DFT results

| compound | symmetry | theory | mean atomic volume [Å^3/atom] | experiment |
|---|---|---|---|---|
| CuVO₃ | R3c | r²SCAN+U | 10 | - |
| Ba₄PdPt₃Si₄ | P1 | r²SCAN | 26 | - |
| Li₂Zr₃Ta₂C₄N₂ | P3̄m1 | r²SCAN | 11 | - |
| Zr₁₈O₄N₁₇ | C2/m | r²SCAN | 12 | - |
| Na₄B₃C₂₁ | Amm2 | r²SCAN | 11 | - |
| Sr₂Pt₅B₂ | P4/mmm | LDA | 17 | - |
| CdCON2H4Cl2 | P-1 | r²SCAN+rVV10 | 13 | volume = 13.31 Å³/atom (diffraction) |
| Ni7CuGe2Si2 | P-62m | r²SCAN | 12 | - |
| CsNaSc₂Ir₁₀Ge₄ | P4/mmm | r²SCAN | 18 | - |
| Cu3Ga4Se8 | Pm | r²SCAN+rVV10 | 22 | - |
| GeMoO5 | Cmcm | r²SCAN+U | 12 | - |
| SbO2F | C2/c | r²SCAN+rVV10 | 12 | - |
| Sb2O5 | P21/c | HSE06 | 12 | Sb2O5 (C2/c): volume = 11.37 Å³/atom (diffraction) |
| Mg3Ag | P63/mmc | r²SCAN | 20 | - |
| Ba₁₀CuB₅N₁₂ | Pnnm | r²SCAN+rVV10 | 19 | - |
| Ga₂Ge₂AsTe | R3̄m | r²SCAN+rVV10 | 25 | - |
| Cu₂Si₂O₅ | P1 | r²SCAN+U+rVV10 | 14 | - |
| MgPd2Al2 | P4/mbm | r²SCAN | 16 | - |
| La4Rh3Pt9 | Pm-3m | r²SCAN | 18 | - |
| Cs3P7 | Cm | r²SCAN | 36 | - |
| Ag₂S₅ | C2 | r²SCAN+rVV10 | 21 | - |
| AgGa3Te5 | P213 | r²SCAN+rVV10 | 30 | - |
| Bi4Si3Se12 | I-43d | r²SCAN | 30 | - |
| RbMgAlP₂ | P2/c | r²SCAN | 25 | - |
| Mg₄TcN₅ | I4̄ | HSE06 | 13 | - |
| Mg6Sb2Te3 | Imm2 | r²SCAN+rVV10 | 32 | - |
| Ba₅Ru₄O₁₅ | R3̄m | r²SCAN | 14 | - |
| Ni₁₁Ru₁₁Al₂₀Te₂ | P4̄m2 | r²SCAN | 14 | - |
| Lu₂₇In₇ZrN₃₅ | R3 | r²SCAN | 13 | - |
| Ba₃Bi₂MgO₉ | P6₃/mmc | r²SCAN | 15 | - |
| Sc₃GaAs₄ | P4̄3m | r²SCAN | 27 | - |
| LaN | P4/nmm | vdW-DF3-opt2 | 18 | LaN (Fm-3m): volume = 18.30 Å³/atom (diffraction) |